Calculated properties

TaNb2AsO10 (Pm) (-1% uniaxial strain along [010]) was studied in GGA-PBEsol, where its average volume per atom equals 13 Å^3/atom.

Ba2TiTaO6 (P4/mmm) (-3% biaxial strain in the (001) plane) was studied in SevenNet-l3i5 (machine-learned potential), where its average volume per atom equals 13 Å^3/atom.

VWO₄ (Cmmm, No. 65) (-2% biaxial strain in the (001) plane) was studied in DFT-LDA, where its average volume per atom equals 10 Å^3/atom.

Sr2RuNbO6 (I4/m) (-1.6% biaxial strain in the (001) plane) was studied in r²SCAN, where its average volume per atom equals 12 Å^3/atom.

Ni₂PdPt₃Fe₂ (Pmm2, No. 25) was studied in MACE-MPA-0 (machine-learned potential), where its average volume per atom equals 14 Å^3/atom.

ScInGa2O6 (R3) was studied in MACE-MPA-0 (machine-learned potential), where its average volume per atom equals 11 Å^3/atom.

SrSn2As2 (R-3m) (+1.6% biaxial strain in the (0001) plane) was studied in revPBE+D3(BJ), where its average volume per atom equals 27 Å^3/atom. In the lab, unstrained SrSn2As2 (R-3m) shows a volume of 27.27 Å³/atom (diffraction).

Within PET-MAD-S 1.6 (machine-learned potential), NbTaCN (P3m1, No. 156) (+0.75% uniaxial strain along [0001]) is found to have an average volume per atom of 14 Å^3/atom.

MgZn4SSe4 (Imm2) was studied in PET-MAD-S 1.6+D3(BJ) (machine-learned potential), where its average volume per atom equals 22 Å^3/atom.

Within GGA-PBE, TiLa₂PbO₆ (R3̄, No. 148) (at 3 GPa) is found to have an average volume per atom of 15 Å^3/atom.

Within rVV10, Sn₂SSe (Pmn2₁, No. 31) (at 1.5 GPa) is found to have an average volume per atom of 26 Å^3/atom.

Within GGA-PBE, alpha-cristobalite SiO2 (P41212) is found to have an average volume per atom of 15 Å^3/atom. As measured, it has a volume of 14.35 Å³/atom (diffraction).